compound	symmetry	system	theory	V/N [Å³/atom]	measured
C7H3ClN2O2	P-1	at 1.5 GPa	rVV10	11.1	C7H3ClN2O2 (P-1) at ambient pressure: volume 12.91 Å³/atom (294 K, diffraction)
LaNa2BiS4	P-1	-	MACE-MPA-0 (machine-learned potential)	25.3	-